DFT-LDA predicts that WTeO3Se3 (Cmm2, no. 35) (pressurized to 1 GPa) has a mean atomic volume of 24.5 Å3/atom. DFT (PBEsol) predicts that SrO2 (I4/mmm, no. 139) has a mean atomic volume of 13.7 Å3/atom. Experimentally, it has a volume of 13.76 Å³/atom (diffraction). r2SCAN meta-GGA predicts that WVN2 (Pmn21, no. 31) (+4.5% isotropic strain within the (001) plane) has a mean atomic volume of 11.8 Å3/atom. PET-MAD-S 1.6 (machine-learned potential) gives Zn2CdS3 (R3, no. 146) (+1% isotropic strain within the (0001) plane) a mean atomic volume of 21.7 Å3/atom. PBE+D3(BJ) predicts that ordered InSe0.75S0.25 (Cm, no. 8) (-1.5% isotropic strain within the (100) plane) has a mean atomic volume of 28.0 Å3/atom. DFT (PBEsol) gives Ni2CoRu (R-3m, no. 166) a mean atomic volume of 11.3 Å3/atom. PBE+D3(BJ) gives 3C-GeC a mean atomic volume of 12.0 Å3/atom. DFT (PBEsol) predicts that Hf2GeSiO8 (I-4, no. 82) has a mean atomic volume of 9.9 Å3/atom. DFT (PBE) gives PdCoSi (F-43m, no. 216) a mean atomic volume of 13.9 Å3/atom. SevenNet-l3i5+D3(BJ) (machine-learned potential) gives SnZn4GeSi2N8 (P1, no. 1) (uniaxially strained by -1% along [100]) a mean atomic volume of 11.4 Å3/atom. MACE-MPA-0 (machine-learned potential) gives ordered Hf0.2Zr0.8O2 (R-3m, no. 166) (pressurized to 15 GPa) a mean atomic volume of 10.7 Å3/atom. CHGNet 0.3.0 (machine-learned potential) gives Ta3Hf (Cmmm, no. 65) (uniaxially strained by -1.5% along [001]) a mean atomic volume of 19.2 Å3/atom. PET-MAD-S 1.6 (machine-learned potential) gives TaSi3C4 (P3m1, no. 156) a mean atomic volume of 11.3 Å3/atom. revTPSS gives altaite (PbTe) a mean atomic volume of 34.2 Å3/atom. When it is measured, the volume is 33.36 Å³/atom (120 K, diffraction). rev-vdW-DF2 predicts that W2SSe3 (P3m1) has a mean atomic volume of 20.2 Å3/atom. DFT (PBE) predicts that SrPbTi2O6 (P4/mmm) (+2% biaxial strain in the (001) plane) has a mean atomic volume of 12.7 Å3/atom.